Computed values

compound  symmetry  functional  remark  result  measured
Al1 Pd1  No. 198  PET-OMAD-S (machine-learned potential)  -  GH 66.35 GPa; Hill-averaged Young's modulus 173.6 GPa; stiffness matrix element C11 247.6 GPa; stiffness matrix element C12 102.1 GPa; stiffness matrix element C44 62.41 GPa; isotropic Poisson ratio (VRH) 0.308  -
ordered Si0.5Ge0.5  No. 186  GFN1-xTB (tight binding)  -  GH 38.90 GPa; Hill-averaged Young's modulus 99.74 GPa; stiffness matrix element C11 132.9 GPa; stiffness matrix element C12 53.27 GPa; stiffness matrix element C13 42.33 GPa; stiffness matrix element C33 144.2 GPa  -
Ca3 N1 P2 Y1  No. 71  DFT-r2SCAN  -  GH 52.10 GPa; Hill-averaged Young's modulus 126.2 GPa; isotropic Poisson ratio (VRH) 0.212; longitudinal acoustic velocity (polycrystalline average) 6.849 km/s; vt (polycrystal) 4.142 km/s  -
Au5 Ta1  No. 189  EAM (force field)  -  GH 20.65 GPa; Hill-averaged Young's modulus 59.24 GPa; stiffness matrix element C11 179.8 GPa; stiffness matrix element C12 149.4 GPa; stiffness matrix element C13 118.4 GPa; stiffness matrix element C33 222.7 GPa  -
Al1 O6 Y3  No. 146  MACE-MPA-0 (machine-learned potential)  -  GH 68.28 GPa; Hill-averaged Young's modulus 177.9 GPa; stiffness matrix element C11 277.1 GPa; stiffness matrix element C12 136.6 GPa; stiffness matrix element C13 92.49 GPa; stiffness matrix element C33 194.4 GPa  -
Al1 P1 S1 Se3  No. 1  MACE-MPA-0+D3(BJ) (machine-learned potential)  -  GH 14.18 GPa; Hill-averaged Young's modulus 36.28 GPa; isotropic Poisson ratio (VRH) 0.279; longitudinal acoustic velocity (polycrystalline average) 3.541 km/s; vt (polycrystal) 1.960 km/s; Debye temperature from elastic wave velocities 223.8 K  -
Mg2SrUO6  R-3  PBEsol+U+D4  -  GH 55.47 GPa; Hill-averaged Young's modulus 145.2 GPa; stiffness matrix element C11 204.9 GPa; stiffness matrix element C12 83.72 GPa; stiffness matrix element C13 81.35 GPa  -
TiTa2Mo6  P-31m  EAM (force field)  -  GH 97.65 GPa; Hill-averaged Young's modulus 255.7 GPa; stiffness matrix element C11 358.2 GPa; stiffness matrix element C12 155.9 GPa; stiffness matrix element C13 153.6 GPa; stiffness matrix element C33 368.4 GPa  -
Hf1 Mo6 P4  No. 187  MACE-MPA-0 (machine-learned potential)  -  GH 65.54 GPa; Hill-averaged Young's modulus 176.8 GPa; stiffness matrix element C11 273.2 GPa; stiffness matrix element C12 179.3 GPa; stiffness matrix element C13 149.7 GPa; stiffness matrix element C33 259.4 GPa  -
ordered TiFeRhGa0.5Al0.5  No. 115  DFT-HSE06  -  GH 145.8 GPa; Hill-averaged Young's modulus 357.2 GPa; stiffness matrix element C11 416.1 GPa; stiffness matrix element C12 103.4 GPa; stiffness matrix element C13 129.1 GPa; stiffness matrix element C33 390.9 GPa  -
Cr1 Mo1 N4 Ti2  No. 160  MACE-MPA-0 (machine-learned potential)  -  GH 97.36 GPa; Hill-averaged Young's modulus 259.6 GPa; stiffness matrix element C11 394.1 GPa; stiffness matrix element C12 177.9 GPa; stiffness matrix element C13 214.9 GPa; stiffness matrix element C33 335.6 GPa  -
C1 Ga2 Ti6  No. 225  PET-OMat-S (machine-learned potential)  -  GH 39.14 GPa; Hill-averaged Young's modulus 106.5 GPa; stiffness matrix element C11 204.9 GPa; stiffness matrix element C12 61.02 GPa; stiffness matrix element C13 114.9 GPa; stiffness matrix element C33 155.1 GPa  -
As1 Bi1 Cu1 K4 Li1  No. 8  PET-OMAD-S (machine-learned potential)  -  GH 9.56 GPa; Hill-averaged Young's modulus 23.99 GPa; isotropic Poisson ratio (VRH) 0.254; longitudinal acoustic velocity (polycrystalline average) 2.927 km/s; vt (polycrystal) 1.680 km/s; Debye temperature from elastic wave velocities 176.3 K  -
Cr1 F6 In1 Sn1  No. 143  rVV10  -  GH 11.98 GPa; Hill-averaged Young's modulus 30.55 GPa; stiffness matrix element C11 57.21 GPa; stiffness matrix element C12 33.63 GPa; stiffness matrix element C13 12.40 GPa; stiffness matrix element C33 18.42 GPa  -
Cs2 F6 Sn1  No. 225  DFT (LDA)  -  GH 7.52 GPa; Hill-averaged Young's modulus 20.36 GPa; stiffness matrix element C11 32.47 GPa; stiffness matrix element C12 18.31 GPa; stiffness matrix element C44 7.84 GPa  -
C6 Hf2 Ti7  No. 1  PET-OMAD-S (machine-learned potential)  -  GH 103.0 GPa; Hill-averaged Young's modulus 255.7 GPa; isotropic Poisson ratio (VRH) 0.241; longitudinal acoustic velocity (polycrystalline average) 6.679 km/s; vt (polycrystal) 3.900 km/s; Debye temperature from elastic wave velocities 555.0 K  -
Y4AlP5  I4/m  PET-OMAD-S (machine-learned potential)  -  GH 50.97 GPa; Hill-averaged Young's modulus 128.5 GPa; stiffness matrix element C11 180.9 GPa; stiffness matrix element C12 57.70 GPa; stiffness matrix element C13 29.12 GPa; stiffness matrix element C33 212.5 GPa  -
Al1 Sb1  No. 216  PET-OMat-S (machine-learned potential)  -  GH 28.39 GPa; Hill-averaged Young's modulus 71.44 GPa; stiffness matrix element C11 75.28 GPa; stiffness matrix element C12 36.27 GPa; stiffness matrix element C44 36.51 GPa; isotropic Poisson ratio (VRH) 0.258  shear modulus = 32.5 GPa (isotropic average), Young's modulus = 83 GPa (polycrystal, 298 K), C11 = 89.4 GPa (300 K), C12 = 43 GPa, C44 = 41.5 GPa (300 K), Poisson's ratio = 0.268 (isotropic average of measured elastic constants)
Co2Ag2Cu3  I4mm  EAM (force field)  -  GH 39.76 GPa; Hill-averaged Young's modulus 108.1 GPa; stiffness matrix element C11 184.7 GPa; stiffness matrix element C12 76.20 GPa; stiffness matrix element C13 118.8 GPa; stiffness matrix element C33 164.0 GPa  -
Bi4SnSe4  C2/m  PET-OMat-S (machine-learned potential)  -  GH 11.24 GPa; Hill-averaged Young's modulus 28.64 GPa; isotropic Poisson ratio (VRH) 0.274; longitudinal acoustic velocity (polycrystalline average) 2.264 km/s; vt (polycrystal) 1.263 km/s; Debye temperature from elastic wave velocities 130.2 K  -
Ir1 Mo1 Ni1  No. 11  SevenNet-l3i5 (machine-learned potential)  doubtful: it relaxed to a cell whose proportions differ from the given one's by over 8%  GH 37.51 GPa; Hill-averaged Young's modulus 107.6 GPa; isotropic Poisson ratio (VRH) 0.434; longitudinal acoustic velocity (polycrystalline average) 4.787 km/s; vt (polycrystal) 1.631 km/s; Debye temperature from elastic wave velocities 231.2 K  -
NiAgGa4  P4/mmm  SevenNet-l3i5 (machine-learned potential)  doubtful: it relaxed to a cell whose proportions differ from the given one's by over 8%  GH 16.27 GPa; Hill-averaged Young's modulus 45.36 GPa; stiffness matrix element C11 95.01 GPa; stiffness matrix element C12 59.41 GPa; stiffness matrix element C13 59.94 GPa; stiffness matrix element C33 91.00 GPa  -
Mn2Co3Ge  P-3m1  MACE-MPA-0 (machine-learned potential)  -  GH 96.41 GPa; Hill-averaged Young's modulus 247.1 GPa; stiffness matrix element C11 354.9 GPa; stiffness matrix element C12 126.4 GPa; stiffness matrix element C13 94.57 GPa; stiffness matrix element C33 356.1 GPa  -
Na2ZnBr4  Cmmm  PET-OMat-S (machine-learned potential)  -  GH 9.07 GPa; Hill-averaged Young's modulus 22.70 GPa; isotropic Poisson ratio (VRH) 0.251; longitudinal acoustic velocity (polycrystalline average) 2.806 km/s; vt (polycrystal) 1.617 km/s; Debye temperature from elastic wave velocities 173.0 K  -